DFT results

formula, space group, case, theory, remark, result, experiment
monoclinic MgNbVO₂F₈, "Cm, No. 8", -, HSE06+D3(BJ), -, theoretical smallest direct gap 4.788 eV, -
hexagonal BBr₃, "P6₃/m, No. 176", at 1 GPa, vdW-DF-cx, -, cell volume per atom 25.5 A^3/atom, BBr3 (P63/m) at ambient pressure: volume 30.65 Å³/atom (diffraction)
trigonal Ge₁₁C, "P3m1, No. 156", -, DFT-r2SCAN, -, cell volume per atom 21.0 A^3/atom, -
monoclinic Ni₄AgSb (nickel silver antimonide), "C2/m, No. 12", -, MACE-MPA-0 (machine-learned potential), without LO-TO splitting, highest optical phonon frequency at Γ 222 cm⁻¹, -
monoclinic SrGeAs₂O₈, "C2/m, No. 12", -, DFT-r2SCAN, -, lowest Γ-point phonon frequency excluding acoustic modes (imaginary reported as negative) 32.51 cm⁻¹; average ε_∞ 3.116; direction-averaged n(0) 1.765, -
orthorhombic V-Mo-Rh compound V₆MoRh, "Cmmm, No. 65", -, SevenNet-l3i5 (machine-learned potential), -, G_Hill 48.25 GPa; Young's modulus (Voigt–Reuss–Hill average) 133.7 GPa; Poisson's ratio from the Hill-averaged bulk and shear moduli 0.385; longitudinal wave speed c_L in a polycrystal 5.848 km s⁻¹; v_t (polycrystal) 2.528 km s⁻¹; Debye temperature from elastic wave velocities 353.9 K, -
monoclinic PNO₂F₆, "C2/m, No. 12", -, r2SCAN+rVV10, doubtful, m_h* (harmonic average over directions) 8.802 m0, -
BaSr2La3N3O3, Cm, -, SOGGA11, doubtful, average electron effective mass 0.78 m0, -
Ba3In2As3P, C2, at 2 GPa, DFT-r2SCAN, -, cell volume per atom 30.6 A^3/atom, -
orthorhombic Ta-Ni-Al compound TaNiAl, "Imma, No. 74", -, rev-vdW-DF2, -, density of states within about 0.2 eV of the Fermi energy 0.926 states/eV per atom, -
LiSe3S5, P1, -, BEEF-vdW, doubtful: this method may have relaxed the cell to another structure than the given one, density of states within about 0.4 eV of the Fermi energy 0.204 states/eV per atom, -
monoclinic ordered Hf₀.₅Ti₀.₅NbSe₄, "C2/m, No. 12", -, HSE06+D3(BJ), -, cell volume per atom 20.8 A^3/atom, -
CaCdBi, I4/mmm, -, DFT-HSE06, -, density of states within about 0.2 eV of the Fermi energy 0.198 states/eV per atom; G_Hill 16.72 GPa; Young's modulus (Voigt–Reuss–Hill average) 44.18 GPa; C11 78.57 GPa; C12 34.90 GPa; C13 17.13 GPa, -
rhombohedral ordered In₀.₄Al₀.₆As₀.₈Sb₀.₂, "R3m, No. 160", keeping the In₂Al₃P₄Sb lattice, LAK, -, theoretical smallest direct gap 1.558 eV, -
trigonal ordered In₀.₂₅Al₀.₇₅P₀.₇₅As₀.₂₅, "P3m1, No. 156", keeping the GaAl₃P₃As lattice, DD-RSH-CAM, -, theoretical smallest direct gap 2.583 eV, -
tetragonal Rb-Sr-Mg-Bi compound Rb₂SrMgBi₂, "P4̄m2, No. 115", keeping the Cs₂SrMgBi₂ lattice, AM05, -, theoretical E_g 0.40 eV, -
WMoSiN, Pmm2, -, DFT-PBEsol, -, lowest Γ-point phonon frequency excluding acoustic modes (imaginary reported as negative) 130.9 cm⁻¹, -
cubic K₂SF₆, "Fm3̄m, No. 225", -, DFT-HSE06, -, theoretical E_g 5.09 eV, -
Cd5STe4, R3m, -, DFT-PBEsol, -, theoretical E_g 0.26 eV, -
tetragonal TiPd₅P (titanium palladium phosphide), "P4/mmm, No. 123", -, vdW-DF-C09, -, ΔE_f -0.60 eV per atom, -
Li4CaN2, I41/amd, -, DFT (LDA), -, theoretical smallest direct gap 1.674 eV, -
triclinic Au₂HPS₄, "P1, No. 1", "biaxially strained by +3% in the (001) plane, cell otherwise fixed", DFT-PBEsol, without LO-TO splitting, highest optical phonon frequency at Γ 2490 cm⁻¹, -
PdPt2Sn4, Cm, -, SG4, -, cell volume per atom 20.3 A^3/atom, -
trigonal HfZrTiTe₆ (hafnium zirconium titanium telluride), "P3m1, No. 156", -, r2SCAN+rVV10, without LO-TO splitting, highest optical phonon frequency at Γ 252 cm⁻¹, -